DFT-PBE run on rhombohedral Sb [R-3m], (10-11) surface, 7.2 Å film finished: surface energy per unit area = 0.24 J/m2
DFT-PBEsol run on TiIrSi2 [P21/m], (001) surface, 6.0 Å film finished: density of states N(E) averaged over approximately E_F ± 0.2 eV = 0.840 states/eV per atom
DFT-HSE06 run on Ba2SbI [P3m1] finished: calculated widest band gap in the vicinity of the Fermi level = 2.121 eV, calculated occupied-unoccupied gap = 2.121 eV
DFT-PBE run on HfZrNi2Sn2 [R3m], (11-20) surface, 4.2 Å film finished: ionization potential (IP) = 3.87 eV
HSE06@PBE run on GaN, (110) slab, ~8 Å thick finished: ionization potential (IP) = 6.59 eV
DFT-PBE run on w-BN [P63mc], (11-20) surface, 3.8 Å film finished: average nearest-neighbour interatomic distance = 1.462 angstrom, separation of the film's two opposite outermost atomic planes = 2.536 angstrom, shortest interatomic distance = 1.418 angstrom
RPBE run on rutile HfO2(001) surface, film thickness 11.2 Å (remark: doubtful: it includes the strain energy of another functional's geometry) finished: surface energy per unit area = 1.74 J/m2
DFT (LDA) run on SnPbGe2F8 [P1] (remark: doubtful: it relaxed to a cell whose proportions differ from the given one's by over 8%) finished: mixing energy relative to SnGeF4 and PbGeF4 in the P21 structure = 0.909 meV atom⁻¹
DFT (LDA) run on InAl5N6 [Cm], boron replacing aluminum (site 4 of 5), substituted fraction x = 1/10 finished: substitution energy = 2.87 eV
PBE+D3(BJ) run on AuIn2 [Fm-3m], (111) surface, 15.1 Å film finished: density of states N(E) averaged over approximately E_F ± 0.2 eV = 0.406 states/eV per atom
MACE-MPA-0+D3(BJ) (machine-learned potential) run on InAlSSe [Pm] finished: K_0 = 32 GPa
vdW-DF-C09 run on Y2Sc6AlInN10 [P1] (remark: doubtful: it includes the strain energy of another functional's geometry) finished: mixing energy relative to YSc3InN5 and YSc3AlN5 in the Cm structure = 5.305 meV atom⁻¹
DFT (LDA) run on ordered Sn0.5Ge0.25Si0.25, (010) slab, thickness t ≈ 8 Å (ordered-cell indices) (remark: doubtful) finished: density of states N(E) averaged over approximately E_F ± 0.2 eV = 0.505 states/eV per atom
DFT-r2SCAN run on Cs2PdCl4 [P4/mmm] finished: calculated bandgap = 2.07 eV
PET-OMAD-S (machine-learned potential) run on W2Ti2C3Si [P-3m1] finished: K_0 = 241 GPa
DFT-PBE run on zinc-blende CuCl, tellurium replacing chlorine, substituted fraction x = 1/16 finished: substitution energy = 1.07 eV
r2SCAN+D3(BJ) run on ordered ThSe0.5S2.5 [Pm] finished: hole effective mass m_h* harmonically averaged over directions = 1.213 m_0, VRH shear modulus G = 16.04 GPa, Hill Young's modulus E_H = 41.39 GPa, mixing energy relative to ThSe3 and ThS3 in the P21/m structure = -6.437 meV atom⁻¹, Poisson's ratio ν_H in the Hill approximation = 0.290
DFT-r2SCAN run on α-TiBr3, neutral oxygen in an interstitial position, 32 atoms/cell finished: spin polarization around the Fermi energy = 90.87 %, total magnetic moment per cell = 6 μ_B, maximum atom-resolved spin moment = 0.884 μ_B
DFT (LDA) run on NaLiGaH2 [I4mm], silicon replacing gallium, substituted fraction x = 1/5 finished: density of states N(E) averaged over approximately E_F ± 0.4 eV = 0.094 states/eV per atom
DFT (LDA) run on ilmenite CdTiO3 finished: formation energy from the elements = -2.58 eV per atom [experiment: formation enthalpy -1231 kJ/mol (298 K, Barin's thermochemical tables)]
HSE06@PBE run on ordered AlSe0.5S0.5, two-dimensional crystal finished: calculated widest band gap in the vicinity of the Fermi level = 2.843 eV, calculated occupied-unoccupied gap = 2.843 eV
DFT-PBE run on Hf4ZrN5 [R-3m], neutral N vacancy (site 3 of 3), 30-atom cell finished: average outward displacement of the defect's nearest neighbors = 0.047 angstrom, largest displacement of a host atom = 0.054 angstrom
DFT-PBE run on InAlPSb [P3m1] (remark: without LO-TO splitting) finished: maximum zone-center phonon frequency (no LO-TO splitting) = 321 1/cm
DFT-PBE run on ordered InSe0.5S0.5 [R3m], two-dimensional crystal, 1-layer-thick film (remark: doubtful: it includes the strain energy of another functional's geometry) finished: formation energy from the elements = -0.53 eV per atom
DFT-PBEsol run on ordered Zr0.5Ti0.5O2(100) surface [Pmn21], film thickness 7.8 Å finished: conduction band minimum below the vacuum level = 3.50 eV
DFT-PBEsol run on Mn2CuAl [Pmmm], (110) surface, 8.6 Å film finished: WF = 4.65 eV
DFT (LDA) run on Ge2SnSi3N8 [C2] (remark: doubtful) finished: hole effective mass m_h* harmonically averaged over directions = 1.289 m_0
MACE-MPA-0 (machine-learned potential) run on rutile (TiO2), (001) facet, film thickness 11.7 Å finished: surface energy per unit area = 1.02 J/m2 [experiment: TiO2 (rutile, P42/mnm): mean surface energy 2.2 J/m² (surface enthalpy)]
DFT-PBE run on β-Ge3N4(0001) surface [P63/m], film thickness 6.2 Å finished: conduction band minimum below the vacuum level = 5.12 eV
DFT-PBE run on BaSi(001) surface [Cmcm], film thickness 10.2 Å (remark: doubtful: it includes the strain energy of another functional's geometry) finished: surface energy per unit area = 0.48 J/m2
DFT-PBEsol run on TiSi2, (001) slab, ca. 9 Å thick, outermost titanium exchanged for hafnium finished: density of states N(E) averaged over approximately E_F ± 0.2 eV = 0.587 states/eV per atom
DFT (LDA) run on MnS [Fm-3m] (remark: not the ground state) finished: density of states N(E) averaged over approximately E_F ± 0.2 eV = 0.753 states/eV per atom, avg. Fermi velocity v_F = 5.621 10⁵ m/s, spin polarization around the Fermi energy = -29.15 %, maximum atom-resolved spin moment = 3.428 μ_B [experiment: ordered moment 4.54 μB (for Mn, at 4.2 K, by neutron diffraction)]